{"formula": "HfAgTeSe", "sg": "R3m", "case": "under 8 GPa", "xc": "GGA-PBEsol", "cell parameter a [Å]": 3.600, "lattice constant c [Å]": 22.00, "crystal density [g/cm³]": 9.946, "average nearest-neighbor distance [Å]": 2.716, "mean bond length between the Hf site and its 6 nearest neighbours [Å]": 2.734}
{"formula": "alpha-LiSiNO", "case": "uniaxial strain ∥ [010]: -1.2%", "xc": "GGA-PBE", "direction-averaged hole mass m_h (harmonic mean) [m_e]": 2.207, "strain energy per atom [meV per atom]": 0.697, "σ (uniaxial, tension positive) [GPa]": -1.877}
{"formula": "Na2Ge2Se5", "sg": "Cmcm", "case": "uniaxial strain ∥ [010]: -0.8%", "measured": "unstrained Na2Ge2Se5 (Cmcm): volume = 27.66 Å³/atom (diffraction)", "xc": "MACE-MPA-0 (machine-learned potential)", "V/N [Å3/atom]": 29}
{"formula": "C15 MgCu2", "measured": "formation enthalpy = -35 kJ/mol (C15)", "xc": "PET-MAD-S 1.6 (machine-learned potential)", "formation energy [eV per atom]": -0.1}
{"formula": "ScInN2", "sg": "Pmm2", "case": "biaxially strained by -0.75% in the (001) plane", "xc": "GGA-PBE", "effective mass of electrons [m_e]": 0.37}
{"formula": "YSc2AlN4", "sg": "P2/m", "xc": "GGA-PBEsol", "wavenumber of the lowest-lying optical phonon at the Brillouin zone centre (negative if imaginary) [cm⁻¹]": -88.77}
{"formula": "TiHfSi", "sg": "P63/mmc", "case": "biaxially strained by +1.2% in the (0001) plane", "xc": "GGA-PBEsol", "strain energy per atom [meV per atom]": 4.679, "avg. in-plane stress (+ = tension) [GPa]": 3.745}
{"formula": "PbMgSSe", "sg": "P4/mmm", "case": "on the lattice of PbCdSSe", "xc": "r2SCAN meta-GGA", "average nearest-neighbor distance [Å]": 2.901, "mean bond length between the Mg site and its 6 nearest neighbours [Å]": 2.921}
{"formula": "InAlAsBi", "sg": "R3m", "xc": "SCAN", "formation energy [eV per atom]": -0.2}
{"formula": "3R-MoSe2", "sg": "R3m", "case": "biaxially strained by -3% in the (0001) plane", "xc": "GFN1-xTB (tight binding)", "remark": "doubtful: it relaxed to a cell whose proportions differ from the given one's by over 8%", "strain energy per atom [meV per atom]": 18.39, "avg. in-plane stress (+ = tension) [GPa]": -5.108}
{"formula": "zinc-blende CdSe", "measured": "band gap = 1.7 eV (zincblende, 300 K)", "xc": "r2SCAN meta-GGA", "calculated energy band gap [eV]": 1.0}
{"formula": "HfZr2NbO8", "sg": "I-4", "case": "-1% uniaxial strain along [001]", "xc": "GGA-PBE", "cell parameter a [Å]": 5.107, "lattice constant c [Å]": 10.38, "crystal density [g/cm³]": 7.136, "average nearest-neighbor distance [Å]": 2.036, "shortest Nb–X distance (X in the first shell) [Å]": 1.979, "distance from Nb to its farthest first-shell neighbor [Å]": 1.979}
{"formula": "wurtzite AlN", "case": "biaxially strained by -1.5% in the (0001) plane, cell otherwise fixed", "measured": "AlN (F-43m): highest zone-centre phonon = 646 cm⁻¹ (film, infrared spectroscopic ellipsometry)", "xc": "MACE-MPA-0 (machine-learned potential)", "remark": "without LO-TO splitting", "highest optical phonon frequency at Γ [cm⁻¹]": 746}
{"formula": "trigonal Se", "sg": "P3221", "case": "+0.5% biaxial strain in the (0001) plane", "measured": "unstrained Se (trigonal, P3121): highest zone-centre phonon = 233 cm⁻¹ (vibrational spectroscopy)", "xc": "PBE+D3(BJ)", "remark": "without LO-TO splitting", "highest optical phonon frequency at Γ [cm⁻¹]": 204}
{"formula": "2H-Ag", "case": "biaxially strained by +1.5% in the (0001) plane", "xc": "r2SCAN meta-GGA", "electronic density of states near the Fermi level (within about 0.2 eV) [states/eV per atom]": 0.277, "mean carrier speed at the Fermi energy [10⁵ m/s]": 13.87, "strain energy per atom [meV per atom]": 4.081, "avg. in-plane stress (+ = tension) [GPa]": 2.477}
{"formula": "AgSeVO5", "sg": "Pbcm", "xc": "GGA-PBEsol", "cell parameter a [Å]": 3.953, "b-axis length [Å]": 20.36, "lattice constant c [Å]": 5.255, "crystal density [g/cm³]": 4.990, "average nearest-neighbor distance [Å]": 1.780, "shortest V–X distance (X in the first shell) [Å]": 1.620}